Calculated properties

r²SCAN+rVV10 predicts that Pb3SnO6 in R-3 has a cell volume per atom of 14.2 Å^3/atom. DFT-PBEsol predicts that Ni2AgAl in Fmmm has a cell volume per atom of 12.6 Å^3/atom. DFT (LDA) gives NaMoCl6 in R-3 (uniaxial strain ∥ [0001]: +1%) a cell volume per atom of 22.3 Å^3/atom. r²SCAN+rVV10 gives GaAl2As2Sb in P3m1 a cell volume per atom of 24.7 Å^3/atom. rev-vdW-DF2 predicts that Zn2TiGeO6 in R3 has a cell volume per atom of 10.1 Å^3/atom. r²SCAN+rVV10 predicts that SnBiO2Cl in I4mm has a cell volume per atom of 18.6 Å^3/atom. DFT-PBEsol gives Nb3Mo5 in P4mm a cell volume per atom of 16.1 Å^3/atom. Experimentally, unstrained YSi2 (P6/mmm) has a volume of 17.53 Å³/atom (diffraction). PET-MAD-S 1.6 (machine-learned potential) gives yttrium disilicide (YSi2) in P6/mmm (uniaxial strain ∥ [0001]: +1.6%) a cell volume per atom of 19.4 Å^3/atom.